LaPtAs (space group I41md), (110) surface, 7.4 Å film | HSE06 hybrid DFT | calculated band gap 0.3 eV
Cd3PbSSe3 (space group Cm) | optB86b-vdW | calculated band gap 1.1 eV
La5PAs4 (space group Immm), (010) surface, 6.1 Å film | vdW-DF3-opt1 (remark: doubtful: the gap is so narrow that the bands may be crossed or inverted) | calculated band gap 0.0 eV
GaPtTi (space group P63/mmc) | r²SCAN+rVV10 | calculated band gap 0.0 eV
AgI2Tl (space group I4/mcm), (101)-oriented surface, d_slab = 11.1 Å | r2SCAN meta-GGA | calculated band gap 2.4 eV
Ag2AlMn2S6, slab model of the (010) surface, slab thickness of about 10 Å, indexed in the ordered cell, S atoms nearest the surface replaced with Te | DFT (PBEsol) | calculated band gap 0.0 eV
F6Mn2Sn (space group P-31m) | HSE06 hybrid DFT | calculated band gap 4.1 eV
NaPrO2 (space group I41/amd) | PBE0 | calculated band gap 3.6 eV
CaF6Mn (space group C2/m), (100)-oriented surface, d_slab = 11.7 Å | HSEsol | calculated band gap 5.0 eV
HfSn4Ti6 (space group R-3m), (10-11)-oriented surface, d_slab = 14.3 Å | HISS | calculated band gap 0.0 eV
AgGaSe3Zn (space group Cm) | optB86b-vdW | calculated band gap 0.0 eV
BaAg4Sb2 (space group P42/mnm), (100) surface, 12.7 Å film | vdW-DF2 | calculated band gap 0.0 eV
La2CrO6 (space group C2/c), (001) surface, 16.0 Å film | HISS+SOC | calculated band gap 3.7 eV [experiment: bulk La2CrO6 (C2/c): band gap = 2.39 eV (powder, diffuse reflectance absorption edge)]
Ti5N (space group C2/c) | r²SCAN+rVV10 | calculated band gap 0.0 eV
AlAu2 (space group Fm-3m), (110)-oriented surface, d_slab = 8.5 Å | rev-vdW-DF2 | calculated band gap 0.0 eV [experiment: bulk AlAu2 (phase not stated): band gap = 0 eV (metallic, no gap)]
K2AsOF5 (space group I4mm) | HSE06 hybrid DFT | calculated band gap 5.6 eV
AlS2Sn (space group R-3m), (11-20)-oriented surface, d_slab = 8.6 Å | HISS | calculated band gap 0.0 eV
BiIn2S2Se2 (space group Imma) | HSE06 hybrid DFT | calculated band gap 0.0 eV
AgAl2CuTe4 (space group I-42m), (100)-oriented surface, d_slab = 6.1 Å | r2SCAN meta-GGA | calculated band gap 0.9 eV
PdTi, slab model of the (010) surface, slab thickness of about 11 Å, indexed in the ordered cell, Pd atoms nearest the surface replaced with Pt | HISS | calculated band gap 0.0 eV
Co4Cr (space group I4/m), (001)-oriented surface, d_slab = 3.4 Å | DFT (PBEsol) | calculated band gap 0.0 eV
SnVW (space group I4/mmm), (101)-oriented surface, d_slab = 6.2 Å | HSE06 hybrid DFT | calculated band gap 0.0 eV
IrMnTaTi, slab model of the (110) surface, approximately 9 Å thick, with Co on the outermost Ir sites | DFT-LDA | calculated band gap 0.0 eV
Hf6GaBi2 (space group P-62m) | DFT (PBEsol) | calculated band gap 0.0 eV